First-principles data

According to rev-vdW-DF2, the (110) surface of LiTlHgTe2 (space group C2/m) (8.6 Å film) has a VBM depth below vacuum of 4.9 eV.

According to GW (G0W0@PBE), BeNa$_2$GeCl$_6$ (space group R3, No. 146) has a theoretical E$_{gap}$ of 6.2 eV.

When HoFe2Si2 (I4/mmm) is measured, a = 3.901, c = 9.921 Å (ThCr2Si2 type). According to PBEsol, ThCr2Si2-type HoFe₂Si₂ has an a of 3.901 Å, a density of 7.702 g/cc, an average nearest-neighbour interatomic distance of 2.400 Å and a smallest interatomic separation of 2.243 Å.

At the HSE06 level, the (001) surface of Hf$_3$N$_4$ (hafnium(IV) nitride) (space group C2/m, No. 12) (5.4 Å film) shows a specific surface energy of 1.5 J/m^2.

According to LDA, Sb$_6$Se$_6$Te$_2$S (space group Cm, No. 8) (remark: doubtful: it includes the strain energy of another functional's geometry) has a heat of formation of -0.2 eV/atom.

At the PBEsol+DMFT level, A15 PtV$_3$ (space group Pm$\bar{3}$n, No. 223) shows a largest local d moment surviving at long times in the paramagnet of 0.305 μB, a largest instantaneous d-shell magnetic moment of 1.907 μB and an effective mass enhancement of 1.330.

At the r2SCAN level, ZnAgCuBr$_4$ (space group P222, No. 16) shows a hole effective mass m$_h$* harmonically averaged over directions of 1.373 mₑ, a VRH shear modulus G of 6.21 GPa, a modulus of elasticity (Hill average) of 17.01 GPa, an ω$_{max}$(Γ) of the simulation cell of 206.3 cm-1, an enthalpy of mixing ΔH$_{mix}$ from the P$\bar{4}$2m end members Cu$_2$ZnBr$_4$ and Ag$_2$ZnBr$_4$ of 3.822 meV atom⁻¹ and an isotropic Poisson ratio (VRH) of 0.370.

At the HSE06 level, double perovskite IrLa$_2$MgO$_6$ (010) (11.2 Å film) shows a net spin moment of 0.1 Bohr magnetons per atom.

At the PBEsol level, the (111) surface of Mg3Ga (space group Pm-3m) (7.5 Å film) shows a work function φ of 3.9 eV.

According to vdW-DF-cx, In$_2$Ca$_4$O (001) (space group I4$_1$/amd, No. 141) (13.7 Å film) has an electronic density of states near the Fermi level (within about 0.2 eV) of 0.752 states/eV per atom.

According to r2SCAN, Ru$_3$Ba$_4$O$_{10}$ (space group Cmce, No. 64) has a heat of formation of -2.2 eV/atom.

According to PBEsol, CoPdAg$_2$F$_6$ (110) (space group P$\bar{1}$, No. 2) (12.8 Å film) has a theoretical E$_{gap}$ of 0.0 eV.

At the r2SCAN level, a neutral Pd vacancy (site 2 of 5) in MnPd14Cu (space group P4/mmm) (32-atom cell) shows an electronic density of states near the Fermi level (within about 0.4 eV) of 1.071 states/eV per atom, a spin polarization ratio near the Fermi energy of -18.77 %, a net μ$_{spin}$ per cell of 16.85 μB and a largest local magnetic moment (spin contribution) of 4.287 μB.

According to HSE06, Sn$_2$Zn$_2$CaSr (space group P3m1, No. 156) (remark: doubtful: it relaxed to a cell whose proportions differ from the given one's by over 8%) has an electronic density of states near the Fermi level (within about 0.4 eV) of 0.144 states/eV per atom.

According to r2SCAN+SOC, the Sn$_{\mathrm{Sb}}$ defect in NiBa$_2$SbO$_6$ (space group Fm$\bar{3}$m, No. 225) (1 in 4) has an electronic density of states near the Fermi level (within about 0.4 eV) of 0.190 states/eV per atom.

At the r2SCAN level, InAg$_2$Zr (space group Fm$\bar{3}$m, No. 225) shows an a of 6.759 Å, a density of 9.075 g/cc, an average nearest-neighbour interatomic distance of 2.927 Å and a smallest interatomic separation of 2.927 Å.

At the PBEsol level, a (0001) thin film of Al$_4$Ir$_2$Mn (about 13 Å thick (on the ordered crystal's own axes), with In for the outermost Al) shows a work function φ of 4.0 eV.

At the HSE06 level, BiSc$_2$SbO$_8$ (010) (space group Cmmm, No. 65) (10.4 Å film) shows an average nearest-neighbour interatomic distance of 2.017 Å, a slab thickness d between the centres of the outermost atoms of 9.570 Å and a smallest interatomic separation of 1.937 Å.

At the PET-OMAD-S (machine-learned potential) level, SrMg5S6 (space group C2/m) shows a VRH shear modulus G of 45.06 GPa, a modulus of elasticity (Hill average) of 110.9 GPa, an ω$_{max}$(Γ) of the simulation cell of 352.0 cm-1, an isotropic Poisson ratio (VRH) of 0.230, an aggregate compressional wave velocity V$_P$ of 6.614 km s⁻¹ and a polycrystalline transverse sound velocity of 3.915 km s⁻¹.

At the WC level, the (110) surface of NbNi2Al3 (space group P4/mmm) (4.0 Å film) shows a work function φ of 4.2 eV.

At the HSE06 level, Al$_2$In$_3$P$_4$As (010) (space group Imm2, No. 44) (8.1 Å film) shows a specific surface energy of 0.7 J/m^2.

According to HSE06, Ga$_3$Cu$_2$NiZrSc$_2$ (space group Amm2, No. 38) has a heat of formation of -0.6 eV/atom.

When HfO2 (phase not stated) is measured, the electron affinity is 2.7 eV. At the HSEsol+SOC level, the (100) surface of HfO2 (space group Pbcn) (9.8 Å film) shows an electron affinity (EA) of 2.9 eV.

According to r2SCAN, Ti substituting for Zr (site 1 of 2) in ZrPdAs (space group P63/mmc) (1 in 16) has an a of 4.179 Å, a c of 14.16 Å, an average bond length at the dopant site (14 nearest neighbors) of 3.083 Å and a ΔV/V (per-atom volumes) of -0.529 %.

At the HSE06 level, the neutral V$_{\mathrm{Hf}}$ defect in Fe$_4$TaHf (space group F$\bar{4}$3m, No. 216) (24-atom cell, from the pure elements) (remark: doubtful: it includes the strain energy of another functional's geometry) shows a formation energy of 3.8 eV.

Measurements on LuVO4 (I41/amd) find a band gap of 3.76 eV (optical absorption). According to SCAN, scheelite-type LuVO4 (space group I41/a) has a theoretical largest gap near E$_F$ of 2.904 eV and a theoretical electronic gap between occupied and empty levels of 2.904 eV.

At the r2SCAN level, PbAu$_3$La$_4$ (space group Pmm2, No. 25) shows an a of 4.255 Å, a lattice parameter b of 4.754 Å, a c of 11.63 Å, a density of 9.559 g/cc, an average nearest-neighbour interatomic distance of 3.144 Å and an average distance between Au and its 9 nearest neighbours of 3.225 Å.

At the AM05 level, NiPt$_2$Co$_5$ (space group R3m, No. 160) (remark: doubtful: it includes the strain energy of another functional's geometry) shows a heat of formation of 0.1 eV/atom.

At the r2SCAN level, the Y$_{\mathrm{La}}$ defect (14-fold site) in RhLa$_6$Te$_2$ (space group P31m, No. 157) (1 in 18) shows an a of 8.832 Å, a c of 4.090 Å, an average bond length at the dopant site (2 nearest neighbors) of 2.904 Å and a ΔV/V (per-atom volumes) of -0.531 %.

At the LDA level, the Se$_{\mathrm{O}}$ defect (site 2 of 2) in fergusonite lanthanum niobate (1 in 16) (remark: doubtful: it includes the strain energy of another functional's geometry) shows a substitution energy of 4.9 eV.

At the PET-MAD-S 1.6 (machine-learned potential) level, the neutral V$_{\mathrm{Ti}}$ defect in W$_3$Ti (space group Fm$\bar{3}$m, No. 225) (32-atom cell, W-rich) shows a formation energy of 3.8 eV.

According to PBEsol, the Y$_{\mathrm{Hf}}$ defect in Mn$_4$VHf (space group F$\bar{4}$3m, No. 216) (1 in 4) has a substitution energy of 1.8 eV.